Task: estimate the PBE result for BaBi$_{2}$ (space group P6/mmm) (remark: doubtful).
Answer: electronic density of states near the Fermi level (within about 0.2 eV) 0.689 states/eV per atom and mean Fermi velocity ⟨v$_{F}$⟩ 5.368 10⁵ m/s

Q: What does revTPSS give for Ta2W3N5 (space group Cm) (+3% biaxial strain in the (010) plane)?
A: The electronic density of states near the Fermi level (within about 0.2 eV) is 0.445 states/eV per atom.

Q: What does PBE give for MnAs (manganese arsenide) (space group P6$_{3}$/mmc) (starting from the wurtzite structure) (remark: not the ground state; doubtful)?
A: The mean Fermi velocity ⟨v$_{F}$⟩ is 3.417 10⁵ m/s.

Q: What does PBE give for FeNi$_{2}$ (space group Cmcm)?
A: The magnetic moment is 1.33 Bohr magnetons per atom.
In experiments on FeNi2 (alloy, Fm-3m), the saturation moment per atom is 1.444 μB (2 K, SQUID).